DFT results

orthorhombic VO₂F (space group Cmc2₁) / r2SCAN+U / volume: 13.4 Å³/atom
PbSb2O6-type CaSb₂O₆ / r²SCAN / volume: 13.4 Å³/atom [expt.: volume 13.27 Å³/atom (294 K, diffraction)]
orthorhombic NaAlSbAs₃ (space group Pnma) / r2SCAN+rVV10 / volume: 24.5 Å³/atom
rutile HfO2 (space group P42/mnm) / PBEsol / volume: 12.5 Å³/atom [expt.: HfO2 (P21/c): volume 11.53 Å³/atom (diffraction)]
tetragonal VFe₆Co (space group I4/mmm) / r²SCAN / volume: 11.8 Å³/atom
orthorhombic PF₃ (space group Pna2₁) / r2SCAN+rVV10 / volume: 16.3 Å³/atom
orthorhombic Cs₂CeO₃ (space group Cmc2₁) / r²SCAN / volume: 24.1 Å³/atom
Cu2Ag6Zn3Si2 (space group I-43m) / r²SCAN / volume: 15.1 Å³/atom
triclinic NdYbHf₂Si₈C₃N₁₁ (space group P1) / r²SCAN / volume: 11.3 Å³/atom
orthorhombic NiTi₂O₅ (space group Cmcm) / r2SCAN+U / volume: 11.3 Å³/atom
Sc2ZrRu3 (space group P-3m1) / r²SCAN / volume: 16.6 Å³/atom
tetragonal SbOF (space group P4₁) / r²SCAN / volume: 17.7 Å³/atom [expt.: SbOF (Pnma): volume 16.62 Å³/atom (diffraction)]
orthorhombic Rb₃As₉P₂ (space group Pbcn) / r2SCAN+rVV10 / volume: 31.5 Å³/atom
Co2P (space group Fm-3m) / PBEsol / volume: 11.0 Å³/atom [expt.: Co2P (Pnma): volume 10.92 Å³/atom (diffraction)]
hexagonal LuHf₃Be₄Ge₄ (space group P6̄m2) / PBEsol / volume: 14.8 Å³/atom
orthorhombic AgSi₂As₃ (space group Imm2) / r²SCAN / volume: 22.2 Å³/atom